We ran r2SCAN with HSE06 band edges on an Al_Sn center in orthorhombic Ti3Sn7O20 in #65 (Wyckoff position 2c at (0.5, 0, 0.5), growth conditions giving the defect its lowest formation energy) (remark: further charges may be stable) and found that its formation energy with Fermi level at valence band top (charge 0) is 2.08 eV. We ran r2SCAN on tetragonal Sr2PtAu3In4 in #115 and found that its field gradient Vzz (Pt) is 9.62 ×10²¹ V/m² and its field gradient's asymmetry (Pt) is 0.00. When a BiTeBr/In2Se3-tet van der Waals heterostructure is calculated with r2SCAN+rVV10 (remark: unreliable, as it has next to no gap), the interface dipole is 0.009 eV. We ran r2SCAN with spin–orbit coupling on tetragonal FeNi12As3 in #123 and found that its magnetic anisotropy constant is -0.45 MJ/m³ and its magnetic anisotropy energy is -0.083 meV per magnetic atom. When La3Y2Au3 in Immm is calculated with r2SCAN, the electrons outside the atoms per formula unit is 0.10. We ran r2SCAN+U+rVV10 shifted to the HSE06 gap on Fe2RuI8 in C2/m and found that its onset of direct absorption at 10 per μm is 1.91 eV and its direct absorption at 589 nm is 6.5 per μm. We ran r2SCAN+rVV10 on monoclinic HgZn2Te3 in #9 and found that its rms displacement along one axis at 298 K (Hg) is 0.164 Å, its rms displacement along one axis at 298 K (Zn) is 0.131 Å and its rms displacement along one axis at 298 K (Te) is 0.117 Å. When hexagonal Y2Co3Ga in #194 is calculated with r2SCAN, the spin wave stiffness is 609 meV Å² and the exchange stiffness is 9.7 pJ/m. When In(101) bonded to LiAlO2(100) (γ-LiAlO2 structure) is calculated with r2SCAN+rVV10 with HSE06 band edges, the electron barrier is 2.54 eV. When tetragonal Sr2AlWO6 in #139 is calculated with r2SCAN+U, the rms displacement along one axis at 0 K (Sr) is 0.040 Å, the rms displacement along one axis at 0 K (Al) is 0.042 Å, the rms displacement along one axis at 0 K (W) is 0.025 Å and the rms displacement along one axis at 0 K (O) is 0.058 Å. We ran GW (G0W0@r2SCAN) on tetragonal Cu2InGaTe4 in #82 and found that its calculated least direct gap is 1.20 eV, its calculated band gap with spin-orbit coupling is 1.01 eV and its calculated least direct gap with spin-orbit coupling is 1.01 eV. In the lab, Cu2InGaTe4 (alloy, I-42d) shows a band gap of 1.27 eV (film, optical absorption). When the 197Au nuclear gamma resonance (NGR) spectrum of tetragonal ZnAuTe2 in #122 is calculated with r2SCAN+rVV10, the quadrupole splitting (Au) is 0.23 mm/s, the field gradient Vzz (Au) is 2.15 ×10²¹ V/m² and the field gradient's asymmetry (Au) is 0.00. When monoclinic UH8C14O6 in #12 is calculated with r2SCAN+rVV10 shifted to the HSE06 gap, the Abbe number is 10. We ran r2SCAN on trigonal Rb3LiHg2F9 in #164 and found that its field gradient Vzz (Hg) is 2.20 ×10²¹ V/m², its field gradient's asymmetry (Hg) is 0.00, its quadrupole coupling size (Hg) is 20.6 MHz and its highest NQR line (Hg) is 10.3 MHz. When orthorhombic Ti5CrRu6 in #71 is calculated with r2SCAN with spin–orbit coupling, the magnetic anisotropy energy is 0.33 meV per magnetic atom. When Sr2SiSe2S2 in P21/m is calculated with r2SCAN+rVV10 and r2SCAN, the hole polaron mass is 1.8 m_e.